Q: What does DD-RSH-CAM give for C2H2N4O12 (P2_1/c) ((010) plane strained biaxially by -1.2%)?
A: The theoretical minimum direct energy gap is 9.339 eV.

Q: What does LDA give for FeAl (Pm-3m) (-0.8% biaxial strain in the (111) plane)?
A: The D(E) averaged from about 0.2 eV below to about 0.2 eV above EF is 1.191 states/eV per atom, the mean magnitude of the group velocity on the Fermi surface is 3.108 10⁵ m/s, the spin polarization P close to the Fermi level is -51.76 % and the largest local spin magnetic moment μ_spin is 0.589 μ_B.
In the lab, unstrained FeAl (Pm-3m) shows an ordered moment of 0 μB (for Fe).

Task: estimate the HSE06 result for cadmium tantalum oxide (CdTa2O6) (C2/m).
Answer: theoretical minimum direct energy gap 5.468 eV

Task: estimate the LDA (VWN) result for CaZrTeO6 (P312).
Answer: theoretical band gap 2.73 eV

Task: estimate the GGA-PBEsol result for Ni2Ag2In5Bi (P3m1).
Answer: average volume per atom 20.6 Å3/atom

Task: estimate the GGA-PBEsol result for francium copper chloride (Fr2CuCl5) (P4/mmm) ((001) plane strained biaxially by -0.75%) (remark: doubtful: the k-mesh, or the interpolation on it, may be too coarse).
Answer: net magnetization 0.09 μB per atom

Task: estimate the GGA-PBEsol result for MgMnTeO6 (P312) (P = 6 GPa) (remark: not the ground state).
Answer: a 4.929 Å, c 4.410 Å, volumetric mass density 5.420 g/cm³, average nearest-neighbor distance 1.910 Å, minimum first-shell coordination distance d_min of Mg 2.099 Å and maximum first-shell Mg–neighbour separation r_max 2.099 Å

Task: estimate the HSE06 result for Cd3Y4Fe2 (P2/m) (remark: doubtful: it relaxed to a cell whose proportions differ from the given one's by over 8%).
Answer: average volume per atom 24.2 Å3/atom

Task: estimate the GGA-PBEsol result for Ag8In3Sn intermetallic (R3m).
Answer: average volume per atom 19.5 Å3/atom

Task: estimate the PET-MAD-S 1.6 (machine-learned potential) result for NbW2Mo4 intermetallic (C2/m) (uniaxial strain ε = -0.8% along [001]).
Answer: ΔE vs. the undeformed cell 0.788 meV per atom and σ (uniaxial, tension positive) -1.978 GPa

Task: estimate the GGA-PBEsol result for B4P3As (I-42m) (uniaxial strain ε = -2% along [001]).
Answer: ΔE vs. the undeformed cell 4.516 meV per atom and σ (uniaxial, tension positive) -5.879 GPa

Task: estimate the AM05 result for La2Fe2O3S2 (I4/mmm) (spin polarization neglected) (remark: doubtful: it includes the strain energy of another functional's geometry).
Answer: ΔE relative to the FM-initialized calculation 396.8 meV per Fe atom

Q: What does GGA-PBEsol give for Pd6NiAg (P4/mmm)?
A: The frequency of the lowest Γ-point optical mode (negative values denote imaginary frequencies) is 103.8 1/cm.

Task: estimate the r²SCAN result for La2IrIn8 intermetallic (P4/mmm) (uniaxial strain ε = +2% along [110]).
Answer: average volume per atom 25.5 Å3/atom
Measurements on unstrained La2IrIn8 (P4/mmm) find a volume of 24.79 Å³/atom (293 K, diffraction).

Task: estimate the r²SCAN result for barium copper iron sulfide (BaCu2FeS4) (I-42m).
Answer: ΔHf -0.87 eV per atom

Q: What does PET-OMat-S (machine-learned potential) give for Mn13Sn3 intermetallic (Pm-3m)?
A: The bulk elastic modulus is 69 GPa.